First-principles data

According to optB88-vdW, Y$_3$Sc$_4$N$_7$ [R$\bar{3}$m] (R$\bar{3}$m ordered phase, 14% dissimilar pairs) (remark: doubtful: it includes the strain energy of another functional's geometry) has an energy per atom referenced to the R3m atomic arrangement of 1.391 meV/atom.
According to PW91, ScNbN$_2$O [Cmmm] (-1% uniaxial deformation along [010]) has a calculated direct gap E$_g$,dir of 1.482 eV.
According to PET-OMAD-S (machine-learned potential), Si$_5$Ge$_4$Sn [R3m] has a formation energy per atom of 0.05 eV/atom.
At the PBE level, SnGeSi$_{14}$ [P$\bar{4}$2m] shows a formation energy per atom of 0.04 eV/atom.
At the PET-MAD-S 1.6 (machine-learned potential) level, NaAgBr$_2$ [P4/mmm] shows a formation energy per atom of -1.23 eV/atom.
According to r2SCAN, K2SrNiN6O12 [Fm-3] (at 4.5 GPa) has a max. atomic spin moment m$_s$ of 1.446 Bohr magnetons.
According to r2SCAN, WHfSi$_2$ [Pmc2$_1$] has a mean density of states in a window of roughly ±0.2 eV centred on E$_F$ of 0.576 states/eV per atom.
According to r2SCAN, Rb$_2$PdC$_2$ [P$\bar{3}$m1] (remark: doubtful) has a hole eff. mass (directional harmonic avg.) of 0.686 m₀.
According to PBEsol, TiSiC$_2$ [P3m1] has an electron band mass of 0.75 m₀.
According to MS2, PbCaW2S6 [P4/mmm] (remark: doubtful) has a mean density of states in a window of roughly ±0.2 eV centred on E$_F$ of 0.354 states/eV per atom.
According to HSE06@PBE, Sn3GeO8 [Immm] (+1.5% biaxial strain in the (100) plane, other dimensions held) has a calculated direct gap E$_g$,dir of 2.503 eV.
According to r2SCAN, Ti$_2$Ni$_2$AlP [R3m] has a hole eff. mass (directional harmonic avg.) of 0.818 m₀.
According to LDA, Cu$_3$TaSe$_4$ [P$\bar{4}$3m] (at the lattice parameters of Cu$_3$TaS$_4$) has a hole eff. mass (directional harmonic avg.) of 0.492 m₀.
At the PBE level, a 2D sheet of SnSSe (at the lattice parameters of WSSe) (remark: doubtful) shows a WF of 5.44 eV.
At the AM05 level, GaBP2 [P-4m2] shows an electron band mass of 0.25 m₀.
At the PBEsol level, Ba$_2$ZrTiO$_6$ [Amm2] (+3% biaxial strain parallel to (001)) shows a maximum distance from O to its first-shell neighbors of 2.174 Å and a strain along the (001) plane normal of -1.831 %.
At the B3LYP level, ZnSc$_2$O$_4$ [Fd$\bar{3}$m] ((001) plane strained biaxially by +2%, remaining dimensions unchanged) shows a calculated E$_g$ of 5.07 eV.
At the PBEsol level, ZrWTe$_8$ [P422] (+0.8% uniaxial deformation along [110]) shows a mean atomic volume of 29.0 A^3/atom.
At the optB88-vdW level, LaRu2As2 [I4/mmm] shows a mean density of states in a window of roughly ±0.2 eV centred on E$_F$ of 0.555 states/eV per atom.
According to PBE, LiBiTi$_2$O$_6$ [Pmm2] (+2.4% uniaxial deformation along [100]) (remark: doubtful) has an electron band mass of 1.40 m₀.
According to PBEsol, rutile TiO2 [P42/mnm] (+1.2% biaxial strain in the (100) plane) has a wavenumber of the lowest-lying optical phonon at the Brillouin zone centre (negative if imaginary) of -53.92 cm-1, an average ε$_∞$ of 8.043 and a direction-averaged n(0) of 2.836. In experiments on unstrained TiO2 (P42/mnm), the electronic permittivity is 6.34 (average over crystal directions). In experiments on unstrained TiO2 (rutile, P42/mnm), the refractive index is 2.616 (at 589 nm, lower of two principal indices).
At the SevenNet-l3i5 (machine-learned potential) level, Pt$_2$Cu$_2$Al [I4/mmm] (remark: doubtful: it relaxed to a cell whose proportions differ from the given one's by over 8%; without LO-TO splitting) shows a maximum zone-center phonon frequency (no LO-TO splitting) of 339 cm-1.
At the PBEsol level, Ru3Cu [Pmm2] shows a mean atomic volume of 13.0 A^3/atom.
According to optB88-vdW, CdSbTe$_3$ [C2/m] has a formation energy per atom of -0.01 eV/atom.